formula, symmetry, case, functional, remark, result, experiment
rhombohedral CaNiF6, "R-3, no. 148", "O_F defect, 1 in 24", WC, doubtful: it includes the strain energy of another functional's geometry, substitution energy 2.9 eV, -
cubic BaIrP, "P2_13, no. 198", -, SCAN+rVV10, -, density of states within about 0.4 eV of the Fermi level 0.292 states/eV per atom, -
(010) monoclinic La6CuSe5 surface, "C2/m, no. 12", 19.1 Å film, HSEsol, -, density of states within about 0.2 eV of the Fermi level 0.442 states/eV per atom, -
(001) monoclinic GdS2 surface, "P2_1/c, no. 14", 3.9 Å film, HISS, -, electron affinity 3.3 eV, -
monoclinic Ag5Cu2, "C2/m, no. 12", "neutral Ag_i defect, 35-atom cell", HSE, -, density of states within about 0.4 eV of the Fermi level 0.235 states/eV per atom, -
cubic PdAl, "P2_13, no. 198", "Cd_Al defect, 1 in 16", GGA-PBEsol, -, density of states within about 0.4 eV of the Fermi level 0.304 states/eV per atom, -
monoclinic SrRhO4, "C2/c, no. 15", -, r²SCAN, -, largest spin moment on one atom 1.342 μB, -
orthorhombic SnTe, "Pnma, no. 62", "Ge_Sn defect, 1 in 16", r2SCAN+rVV10, -, substitution energy 0.6 eV, -
trigonal KCdBiCl6, "P312, no. 149", "neutral V_Cl defect, 27-atom cell", GGA-PBEsol, -, net spin moment of the cell 1 μB; largest spin moment on one atom 0.354 μB, -
rhombohedral Zr3C2, "R-3m, no. 166", "neutral V_Zr defect (6-fold site), 35-atom cell, C-rich", HSE, doubtful: it includes the strain energy of another functional's geometry, formation energy 6.5 eV, -
(001) orthorhombic MgSc6Ir5 surface, "Immm, no. 71", 20.6 Å film, vdW-DF2, -, density of states within about 0.2 eV of the Fermi level 0.601 states/eV per atom, -
β-LiFePO4, -, -, vdW-DF-C09, -, largest spin moment on one atom 3.625 μB, LiFePO4 (Pnma): ordered moment 4.09 μB (for Fe)
hexagonal AlB2, "P6/mmm, no. 191", "Cu_Al defect, 1 in 18", LDA, doubtful: it includes the strain energy of another functional's geometry, substitution energy 0.8 eV, -
theta-Al2O3, "C2/m, no. 12", -, MACE-MPA-0 (machine-learned potential), -, volume 10 Å³ per atom, volume 9.37 Å³/atom (diffraction)
monoclinic RhTaO4, "P2/c, no. 13", "neutral Cu_i defect, 48-atom cell, from the pure elements", HSE, doubtful: it includes the strain energy of another functional's geometry, formation energy 3.9 eV, -
tetragonal Ca6RuO8, "I4/mmm, no. 139", -, BEEF-vdW, -, largest spin moment on one atom 1.440 μB, -
monoclinic Sr2TiPbO6, "P2_1/c, no. 14", "neutral V_O defect (site 3 of 3), 40-atom cell, from the pure elements", MACE-MPA-0 (machine-learned potential), -, formation energy 1.9 eV, -
(11-20) hexagonal Sc4InAl surface, "P-6m2, no. 187", 7.4 Å film, r²SCAN, -, density of states within about 0.2 eV of the Fermi level 1.193 states/eV per atom, -
HfTaS2Se2, -, "Sb substituting for Hf in a sheet, 1 in 6", LDA, doubtful, work function 5.1 eV, -
orthorhombic Hf2WTiO8, "Cmm2, no. 35", -, GGA-PBEsol, -, density of states within about 0.4 eV of the Fermi level 0.369 states/eV per atom; spin polarisation near the Fermi level 50.74 %; shear modulus (Hill average) 96.97 GPa; Young's modulus (Hill average) 255.4 GPa; largest spin moment on one atom 0.704 μB; Poisson's ratio (Hill average) 0.317, -
rhombohedral ScAl3Te6, "R3, no. 146", -, GGA-PBEsol, -, formation energy -0.5 eV per atom, -
monoclinic LaY2Al9, "C2/m, no. 12", "neutral V_Al defect (site 3 of 3), 36-atom cell, from the pure elements", GGA-PBEsol, -, formation energy 1.4 eV, -
pyrope (Mg3Al2Si3O12), -, "neutral V_O defect, 80-atom cell, from the pure elements", r²SCAN, -, formation energy 6.4 eV, -
(001) tetragonal IrIn2O6 surface, "P4_2/mnm, no. 136", 4.9 Å film, LDA, -, density of states within about 0.2 eV of the Fermi level 0.717 states/eV per atom; largest spin moment on one atom 0.000 μB, -
rhombohedral KBiSTe, "R3m, no. 160", -, GW (G0W0@r2SCAN), -, calculated smallest direct gap 2.207 eV, -
(110) tetragonal ZnSnBi2 surface, "I-42d, no. 122", 4.6 Å film, LDA, -, electron affinity 4.3 eV, -
trigonal TiMo3N4, "P3m1, no. 156", -, r²SCAN, -, lattice constant a 2.848 Å; lattice constant c 22.54 Å, -
monoclinic La6SbBi5, "C2/m, no. 12", -, GGA-PBEsol, -, formation energy -1.1 eV per atom, -
(100) tetragonal Fe2PdNi2 surface, "P4/mbm, no. 127", 10.1 Å film, r²SCAN, doubtful: it includes the strain energy of another functional's geometry, surface energy 2.1 J/m², -
La5NiTe2, Pbam, "(010) surface, 6.3 Å film", r²SCAN, -, density of states within about 0.2 eV of the Fermi level 1.204 states/eV per atom, -
trigonal CrSeBr, "P3m1, no. 156", -, r2SCAN+rVV10, -, lowest optical phonon at the zone centre (negative if imaginary) 124.7 cm⁻¹, -
rhombohedral Sn2Te2Se, "R-3m, no. 166", -, LDA, -, density of states within about 0.2 eV of the Fermi level 0.407 states/eV per atom, -